First-principles data

- AuGaTe2 (#122): DFT (PBEsol) elastic constant C44 22.38 GPa, Poisson's ratio (Hill average) 0.361, longitudinal speed of sound in a polycrystal 3.308 km/s, transverse speed of sound in a polycrystal 1.542 km/s, elastic Debye temperature 165.6 K
- strontium telluride (#221), fixed BaTe cell: GW (G0W0 from HSE06) theoretical smallest direct gap 1.768 eV; vs lab value: unstrained SrTe (Fm-3m): smallest direct gap 3.6 eV (optical spectroscopy)
- Na2PdO2 (#166): vdW-DF-cx (remark: doubtful: it includes the strain energy of another functional's geometry) formation energy -0.76 eV/atom
- Hf2TaMoS4Se4 (#12): PBEsol+SOC (remark: not the ground state) density of states within about 0.4 eV of the Fermi level 0.546 states/eV per atom, largest spin moment on one atom 0.002 μB
- cadmium gallium telluride (#166): r2SCAN+D3(BJ) density 5.748 g/cm³, mean distance to the nearest neighbour 2.641 Å, lattice constant a 4.257 Å, lattice constant c 42.10 Å, mean distance from the Cd site to its 6 nearest neighbours 2.928 Å; vs lab value: CdGa2Te4 (defect chalcopyrite, I-4): density 5.77 g/cm³
- ZrZnGa2 (#123), external pressure of 1.5 GPa: HSE06 hybrid DFT lowest optical phonon at the zone centre (negative if imaginary) 130.5 cm⁻¹
- LaZn3Si (#107): DFT (PBEsol) density of states within about 0.2 eV of the Fermi level 0.279 states/eV per atom, shear modulus (Hill average) 57.26 GPa, Young's modulus (Hill average) 141.4 GPa, elastic constant C11 154.2 GPa, elastic constant C12 48.89 GPa, elastic constant C13 64.98 GPa
- Rb2Na2Mg3ZnAs4 (Fmm2): HSE06 hybrid DFT energy of mixing from RbNaMg2As2 and RbNaZn2As2 in the P4mm structure -0.896 meV/atom
- Rh2AlSi2 (#164): r2SCAN+rVV10 formation energy -0.72 eV/atom
- CuHg2InSe4 (#82): DFT (PBEsol) shear modulus (Hill average) 18.16 GPa, Young's modulus (Hill average) 49.24 GPa, elastic constant C11 70.95 GPa, elastic constant C12 50.38 GPa, elastic constant C13 49.97 GPa, elastic constant C33 70.02 GPa
- ordered MgSe0.4Te0.6 (#119), under uniaxial strain of +1.6% in the [001] direction, other dimensions fixed: DFT (PBEsol) lowest optical phonon at the zone centre (negative if imaginary) 38.34 cm⁻¹, mean electronic relative permittivity 5.357, long-wavelength refractive index (mean over directions) 2.314, birefringence (extraordinary less ordinary index) 0.007
- rock-salt BaTe (Fm-3m): B3PW91 theoretical band gap 2.42 eV